First-principles data

Experimentally, NiB (Cmcm) has a volume of 8.02 Å³/atom (diffraction). DFT (PBEsol) predicts that tetragonal nickel monoboride (NiB) [I4₁/amd, No. 141] has a V/N of 7.9 Å^3/atom.
In the lab, CaSeO4 (phase not stated) shows a formation enthalpy of -265.25 kcal/mol (298 K). DFT (r2SCAN) predicts that tetragonal calcium selenate (CaSeO₄) [I4̄, No. 82] has an E_form of -1.67 eV per atom.
SevenNet-l3i5 (machine-learned potential) predicts that rhombohedral Al₂Ga₃N₂P₃ [R3m, No. 160] has a C44 of 31.77 GPa, a Hill-averaged Poisson ratio of 0.326, an empirical Vickers hardness estimate of 5.118 GPa, a polycrystalline longitudinal sound velocity of 5.909 km s⁻¹, a transverse sound velocity v_t of the polycrystalline aggregate of 3.002 km s⁻¹ and an elastic Debye temperature θ_D of 389.9 K.
In experiments on unstrained MgSe (rock salt, Fm-3m), the refractive index is 2.44 (at 589 nm). HSE06+BSE predicts that B3 magnesium selenide ((110)-plane biaxial strain: +1%) has a n(589 nm) with excitonic effects of 2.455.
PET-OMat-S (machine-learned potential) predicts that orthorhombic Ni₄Ca₂B₄ON [Cmmm, No. 65] has a Hill shear modulus of 82.80 GPa, a VRH-averaged elastic modulus E of 211.9 GPa, a Hill-averaged Poisson ratio of 0.280, a polycrystalline longitudinal sound velocity of 7.262 km s⁻¹, a transverse sound velocity v_t of the polycrystalline aggregate of 4.016 km s⁻¹ and an elastic Debye temperature θ_D of 609.1 K.
Experimentally, NaH (Fm-3m) has a volume of 14.53 Å³/atom (diffraction). DFT-LDA gives hexagonal sodium hydride (NaH) [P6₃/mmc, No. 194] a V/N of 13.2 Å^3/atom.
hybrid DFT (HSE06) gives orthorhombic Ga₂Ag₂Y [Fmmm, No. 69] a calculated band gap E_g of 0.00 eV.
hybrid DFT (HSE06) gives tetragonal AlCu₂W [P4mm, No. 99] a calculated band gap E_g of 0.00 eV.
DFT (PBEsol) predicts that tetragonal Zn₂Ir₄TiHf [P4/mmm, No. 123] has a C33 of 329.0 GPa, a C44 of 138.8 GPa, a Hill-averaged Poisson ratio of 0.314, a polycrystalline longitudinal sound velocity of 4.865 km s⁻¹, a transverse sound velocity v_t of the polycrystalline aggregate of 2.535 km s⁻¹ and an elastic Debye temperature θ_D of 346.1 K.
PET-OMat-S (machine-learned potential) predicts that tetragonal InVHf₂ [P4/mmm, No. 123] has a V/N of 20.0 Å^3/atom.
hybrid DFT (HSE06) predicts that cubic CuMoVTi [F4̄3m, No. 216] has a calculated band gap E_g of 0.00 eV.
PET-OMAD-S (machine-learned potential) gives rhombohedral Sn₄P₇N [R3, No. 146] a Γ-point frequency of the computational cell's topmost phonon branch of 688.0 cm⁻¹ and an E_mix (ref. SnN₂ and SnP₂, both Pa3̄) of 55.07 meV atom⁻¹.
SCAN gives rhombohedral Mg₂PH [R3̄m, No. 166] a V/N of 20.2 Å^3/atom.
DFT (PBEsol) gives monoclinic Bi₂SrBaO₂Te₃ [Cm, No. 8] a bulk elastic modulus of 33 GPa.
DFT-LDA gives La2MgZnN [P4/mmm] (at 3 GPa) a V/N of 20.5 Å^3/atom.
TPSS gives Sc3Bi2S [Immm] (remark: doubtful: it includes the strain energy of another functional's geometry) an E_form of -1.05 eV per atom.
PET-MAD-S 1.6 (machine-learned potential) predicts that monoclinic PtCaAs₂O₈ [C2/m, No. 12] ((001)-plane biaxial strain: +2%) has a strain energy E_s of 4.082 meV atom⁻¹ and a ⟨σ_∥⟩ (tension positive) of 2.547 GPa.
SOGGA11-X gives EuMnSbF [Pmmn] (at 1.5 GPa) a total magnetic moment per atom of 0.00 Bohr magnetons per atom.
WC gives cubic FeNbV₂ [Fm3̄m, No. 225] a calculated band gap E_g of 0.00 eV.
rVV10 gives orthorhombic Sb₄Se₃ [Pnma, No. 62] a hole effective mass (harmonic mean over directions) of 0.350 mₑ, a Hill shear modulus of 7.09 GPa, a VRH-averaged elastic modulus E of 18.43 GPa and a Hill-averaged Poisson ratio of 0.300.
DFT (PBEsol) predicts that tetragonal Cs₂TeI₄Cl₂ [I4/mmm, No. 139] has an average electron effective mass of 0.33 mₑ.
DFT (r2SCAN) gives orthorhombic cobalt digermanide (CoGe₂) [Cmce, No. 64] (+1.8% [001]/[100] shear strain) (remark: without LO-TO splitting) a highest optical phonon frequency at Γ of 294 cm⁻¹.
DFT (PBEsol) predicts that monoclinic BiNa₅F₈ [C2/m, No. 12] (remark: doubtful: it relaxed to a cell whose proportions differ from the given one's by over 8%) has a bulk elastic modulus of 33 GPa.
Stillinger-Weber (force field) gives monoclinic HgZnSe₂ [Cm, No. 8] (uniaxially strained by -1% along [001]) a strain energy E_s of 0.463 meV atom⁻¹ and a σ_uniaxial (tensile > 0) of -0.585 GPa.